HSE06 gives monoclinic CuCd₂GaS₄ [Cm, #8] a calculated minimum vertical gap between the valence and conduction bands of 1.14 eV, a calculated band gap including spin-orbit coupling of 1.13 eV and a calculated minimum vertical band gap in the presence of SOC of 1.13 eV. r2SCAN+rVV10 predicts that monoclinic Cs₃LiCe₂Te₆ [C2/m, #12] has a calculated minimum vertical gap between the valence and conduction bands of 0.86 eV and a calculated band gap including spin-orbit coupling of 0.69 eV. HSE06 gives cubic Cs₂AgCrCl₆ a calculated minimum vertical gap between the valence and conduction bands of 3.30 eV. HSE06 predicts that monoclinic Ca(O₂)₂ [P2/m, #10] has a calculated minimum vertical gap between the valence and conduction bands of 2.35 eV. HSE06 predicts that trigonal RbLiFe₂I₈ [P3̄, #147] has a calculated minimum vertical gap between the valence and conduction bands of 2.25 eV and a calculated band gap including spin-orbit coupling of 2.06 eV. HSE06 gives BaSrVF6 [P-31c] a calculated minimum vertical gap between the valence and conduction bands of 3.05 eV. HSE06 predicts that Na2Cu2B12O21 [C2/c] has a calculated minimum vertical gap between the valence and conduction bands of 4.57 eV. HSE06 predicts that triclinic Mg₄MnN₄ [P1̄, #2] has a calculated minimum vertical gap between the valence and conduction bands of 1.52 eV. HSE06 predicts that hexagonal KRhO₂ [P6₃/mmc, #194] has a calculated minimum vertical gap between the valence and conduction bands of 3.49 eV and a calculated band gap including spin-orbit coupling of 3.23 eV. GW (G0W0 from r2SCAN) gives monoclinic Ca₃Al₂As₄ [C2/c, #15] a calculated minimum vertical gap between the valence and conduction bands of 2.21 eV, a QP weight at the VBM of 0.77, a renormalisation factor Z at the conduction-band minimum of 0.78, a calculated band gap including spin-orbit coupling of 2.18 eV and a calculated minimum vertical band gap in the presence of SOC of 2.18 eV. r2SCAN+U gives Mn3OF8 [Cc] a calculated minimum vertical gap between the valence and conduction bands of 1.08 eV. HSE06 predicts that hexagonal CsZn₄SbO₇ [P6₃mc, #186] has a calculated minimum vertical gap between the valence and conduction bands of 2.77 eV, a calculated band gap including spin-orbit coupling of 2.74 eV and a calculated minimum vertical band gap in the presence of SOC of 2.75 eV. HSE06 gives MgWTe3O12 [P2] a calculated minimum vertical gap between the valence and conduction bands of 2.80 eV, a calculated band gap including spin-orbit coupling of 2.42 eV and a calculated minimum vertical band gap in the presence of SOC of 2.76 eV. GW (G0W0 from r2SCAN) gives monoclinic Ag₂CO₃ a calculated minimum vertical gap between the valence and conduction bands of 2.97 eV, a QP weight at the VBM of 0.76, a renormalisation factor Z at the conduction-band minimum of 0.80, a calculated band gap including spin-orbit coupling of 2.24 eV and a calculated minimum vertical band gap in the presence of SOC of 2.96 eV. Measurements on it find a band gap of 2.36 eV (monoclinic, powder, UV-vis diffuse reflectance). HSE06 predicts that rhombohedral CsKPtH₂ [R3m, #160] has a calculated minimum vertical gap between the valence and conduction bands of 3.40 eV, a calculated band gap including spin-orbit coupling of 3.00 eV and a calculated minimum vertical band gap in the presence of SOC of 3.10 eV. HSE06 predicts that orthorhombic Ga₂Mo₃O₁₂ [Pbcn, #60] has a calculated minimum vertical gap between the valence and conduction bands of 5.35 eV and a calculated band gap including spin-orbit coupling of 5.28 eV. HSE06 predicts that orthorhombic MgInSb [Pnma, #62] has a calculated minimum vertical gap between the valence and conduction bands of 0.69 eV, a calculated band gap including spin-orbit coupling of 0.29 eV and a calculated minimum vertical band gap in the presence of SOC of 0.68 eV. HSE06 predicts that BaSn4(PO4)6 [R-3] has a calculated minimum vertical gap between the valence and conduction bands of 5.73 eV, a calculated band gap including spin-orbit coupling of 5.73 eV and a calculated minimum vertical band gap in the presence of SOC of 5.73 eV. r2SCAN+rVV10 gives orthorhombic BiOF [Pnma, #62] a calculated minimum vertical gap between the valence and conduction bands of 3.89 eV and a calculated band gap including spin-orbit coupling of 3.39 eV. Measurements on BiOF (P4/nmm) find a band gap of 3.64 eV (optical gap) and a band gap of 3.6 eV (approximate value). r2SCAN predicts that YSe2 [P21/c] has a calculated minimum vertical gap between the valence and conduction bands of 1.21 eV. HSE06 predicts that hexagonal YVO₃ [P6₃cm, #185] has a calculated minimum vertical gap between the valence and conduction bands of 2.34 eV. In experiments on YVO3 (perovskite, Pnma), the band gap is 1.7 eV (single crystal, RIXS at O K edge). HSE06 predicts that Ba7Ti2Ta4O21 [R-3m] has a calculated minimum vertical gap between the valence and conduction bands of 4.28 eV, a calculated band gap including spin-orbit coupling of 4.21 eV and a calculated minimum vertical band gap in the presence of SOC of 4.21 eV. r2SCAN+U gives rhombohedral Ba₄NpPu₃O₁₂ [R3̄, #148] a calculated minimum vertical gap between the valence and conduction bands of 1.54 eV and a calculated band gap including spin-orbit coupling of 1.21 eV. HSE06 predicts that rhombohedral BaMg₂(AsO₄)₂ [R3̄, #148] has a calculated minimum vertical gap between the valence and conduction bands of 5.76 eV and a calculated band gap including spin-orbit coupling of 5.74 eV.